LiCaGe2 (Pnma): theory against experiment

Volume. Calculations give 20.74 Å³/atom with r2SCAN+rVV10, 20.99 Å³/atom with r2SCAN meta-GGA, 21.32 Å³/atom with GGA-PBE and 20.43 Å³/atom with GGA-PBEsol. Measurements give 21.35 Å³/atom (diffraction).